{"compound": "TiReSe4", "space_group": "P-6m2", "system": "lattice fixed to that of WReSe4", "method": "PBE+D3(BJ)", "remark": "doubtful", "largest spin moment on one atom [μB]": 0.259}
{"compound": "sodium manganese dioxide (NaMnO2)", "space_group": "P-1", "system": "at 4.5 gigapascals", "method": "RPBE", "largest spin moment on one atom [μB]": 3.470, "measured": "NaMnO2 (P-1) at ambient pressure: ordered moment 2.92 μB (for Mn, neutron powder diffraction)"}
{"compound": "Bi2FeAlO6", "space_group": "R3", "system": "+3% biaxial strain in the (0001) plane", "method": "mBJ", "remark": "not the ground state", "largest spin moment on one atom [μB]": 4.119}
{"compound": "VW2NbS8", "space_group": "P3m1", "method": "PBE+D3(BJ)", "largest spin moment on one atom [μB]": 0.781}
{"compound": "La2FeAlO6", "space_group": "R-3", "system": "+1.5% (0001) biaxial strain", "method": "r²SCAN+rVV10", "remark": "not the ground state", "largest spin moment on one atom [μB]": 3.944}
{"compound": "CsMnI3", "space_group": "P63/mmc", "system": "+3.6% shear strain between [1-100] and [0001]", "method": "PBEsol", "largest spin moment on one atom [μB]": 4.318, "measured": "unstrained CsMnI3 (P63/mmc): ordered moment 3.7 μB (powder, for Mn, neutron diffraction)"}
{"compound": "rhombohedral bismuth ferrite", "system": "+1% (0001) biaxial strain", "method": "PBE", "largest spin moment on one atom [μB]": 3.710, "energy relative to the unstrained cell [meV/atom]": 1.930, "mean in-plane stress, positive in tension [GPa]": 2.667, "measured": "BiFeO3 (R3c): ordered moment 3.9 μB (for Fe, give or take 0.2, including the spin that spreads onto neighbouring oxygen, at 5 K, by inelastic neutron scattering, on a single crystal)"}
{"compound": "LaMnSbO6", "space_group": "P-31c", "method": "r2SCAN", "largest spin moment on one atom [μB]": 2.880}
{"compound": "NaAgVF6", "space_group": "P1", "method": "PBE+U", "largest spin moment on one atom [μB]": 1.010}
{"compound": "ScNiBi", "space_group": "F-43m", "system": "lattice fixed to that of ScNiSb", "method": "r2SCAN", "largest spin moment on one atom [μB]": 0.000, "Poisson's ratio (Hill average)": 0.270, "longitudinal speed of sound in a polycrystal [km/s]": 4.949, "transverse speed of sound in a polycrystal [km/s]": 2.780, "elastic Debye temperature [K]": 346.5}
{"compound": "NaIn2CrF6", "space_group": "Fm-3m", "method": "r2SCAN", "largest spin moment on one atom [μB]": 2.860}
{"compound": "Ag2NiCrF7", "space_group": "Imma", "method": "r2SCAN", "largest spin moment on one atom [μB]": 2.900}
{"compound": "La3PrO4Cl4", "space_group": "I4mm", "method": "PBE", "largest spin moment on one atom [μB]": 1.895}
{"compound": "Ni3PO4F3", "space_group": "R3", "method": "r2SCAN", "largest spin moment on one atom [μB]": 1.710}
{"compound": "MgMnBr4", "system": "sheet", "method": "PBEsol", "largest spin moment on one atom [μB]": 4.392}
{"compound": "Mn2HfTiO6", "space_group": "R3", "method": "PBEsol", "largest spin moment on one atom [μB]": 4.923}